DFT results

Calculations on CsCuC2 [P4_2/mmc] with PBEsol yield a lowest zone-center optical phonon frequency (negative if imaginary) of 28.48 cm^-1, an average high-frequency dielectric constant of 3.784 and a polarization-averaged long-wavelength refractive index of 1.945. With LDA, we obtain for AlSiTe3 [P-31m] a lowest zone-center optical phonon frequency (negative if imaginary) of 64.01 cm^-1. Calculations on Ag2TiSe3 [Imm2] with PBEsol yield a lowest zone-center optical phonon frequency (negative if imaginary) of 31.70 cm^-1. Calculations on Ca4PTe2Cl [I4/mmm] with r²SCAN yield a lowest zone-center optical phonon frequency (negative if imaginary) of 55.66 cm^-1, an average high-frequency dielectric constant of 5.378, a polarization-averaged long-wavelength refractive index of 2.319 and a n_e − n_o of -0.007. With HSE06, we obtain for Rh3CuAl4 [P4/mmm] a lowest zone-center optical phonon frequency (negative if imaginary) of 92.99 cm^-1. Calculations on CaC2N2Se2 [C2/c] (under uniaxial strain of +2.4% in the [010] direction) with HSE06 yield a lowest zone-center optical phonon frequency (negative if imaginary) of 44.74 cm^-1. Calculations on AgInTe2O8 [C2/m] ((001) biaxial strain, ε = -1.5%) with PBEsol yield a lowest zone-center optical phonon frequency (negative if imaginary) of 55.07 cm^-1. Calculations on beta-elemental tin (under uniaxial strain of -2.4% in the [100] direction) with PBEsol yield a lowest zone-center optical phonon frequency (negative if imaginary) of 38.09 cm^-1, an electron-phonon interaction constant lambda of 0.803 and an electronic mean free path ℓ at 300 K of 8.882 nm. Experiment gives unstrained Sn (I41/amd) an electron–phonon coupling constant of 0.72 (inversion of superconducting tunnelling spectra). With GFN1-xTB (tight binding), we obtain for SiGe [P6_3mc] a lowest zone-center optical phonon frequency (negative if imaginary) of 53.31 cm^-1. Calculations on GaBP2 [P3m1] ((0001) biaxial strain, ε = +3%) with PBEsol yield a lowest zone-center optical phonon frequency (negative if imaginary) of 68.49 cm^-1. Calculations on Ta2NbC2 [C2/c] with PBEsol yield a lowest zone-center optical phonon frequency (negative if imaginary) of 127.2 cm^-1, an electron-phonon interaction constant lambda of 0.310 and an electronic mean free path ℓ at 300 K of 8.950 nm. Calculations on GdRhH6 [R-3m] with r²SCAN yield a lowest zone-center optical phonon frequency (negative if imaginary) of 69.34 cm^-1. Calculations on beta-SrHN with PBEsol yield a lowest zone-center optical phonon frequency (negative if imaginary) of 80.73 cm^-1, an average high-frequency dielectric constant of 4.838 and a polarization-averaged long-wavelength refractive index of 2.200. Calculations on La3SnO [Pm-3m] ((001) biaxial strain, ε = +0.8%) with LDA yield a lowest zone-center optical phonon frequency (negative if imaginary) of 92.27 cm^-1. With r²SCAN, we obtain for MnP-type iridium monosilicide [Pnma] a lowest zone-center optical phonon frequency (negative if imaginary) of 85.37 cm^-1. With PET-MAD-S 1.6 (machine-learned potential), we obtain for HfZr4 [Immm] a lowest zone-center optical phonon frequency (negative if imaginary) of 71.69 cm^-1. Calculations on Ni4Au [R-3m] (pressure: 2 GPa) with CHGNet 0.3.0 (machine-learned potential) yield a lowest zone-center optical phonon frequency (negative if imaginary) of 18.28 cm^-1. With r²SCAN, we obtain for Ba4RhAsBrCl [P2/m] (under uniaxial strain of -1% in the [010] direction) a lowest zone-center optical phonon frequency (negative if imaginary) of 27.39 cm^-1. Calculations on CaIn2Se4 [Fd-3m] with PET-OMat-S (machine-learned potential) yield a lowest zone-center optical phonon frequency (negative if imaginary) of 37.25 cm^-1, a κ_l,avg (300 K) of 1.216 W/m·K and a Tr(κ_L)/3 at 300 K with zero isotopic mass variance of 1.218 W/m·K. Calculations on Hf2CuGa [Amm2] with PBEsol yield a lowest zone-center optical phonon frequency (negative if imaginary) of 103.2 cm^-1. Calculations on Ca2InGaP2 [P4mm] (pressure: 3 GPa) with r²SCAN yield a lowest zone-center optical phonon frequency (negative if imaginary) of 66.61 cm^-1. With HSE12, we obtain for Ta3ZrW2 [P4/mmm] (on the lattice of Ta3NbW2) a lowest zone-center optical phonon frequency (negative if imaginary) of 50.89 cm^-1. Calculations on stannite Ag2ZnSnTe4 with PBEsol yield a lowest zone-center optical phonon frequency (negative if imaginary) of 33.61 cm^-1, a κ_l,avg (300 K) of 2.323 W/m·K, an in-plane (⊥ c) lattice thermal conductivity at 300 K of 2.439 W/m·K, a lattice thermal conductivity κ_L along c at 300 K of 2.090 W/m·K and a Tr(κ_L)/3 at 300 K with zero isotopic mass variance of 2.340 W/m·K. Calculations on LaAgCdSb2 [P3m1] (+4.5% shear deformation between [11-20] and [1-100]) with HSE06 yield a lowest zone-center optical phonon frequency (negative if imaginary) of 44.90 cm^-1.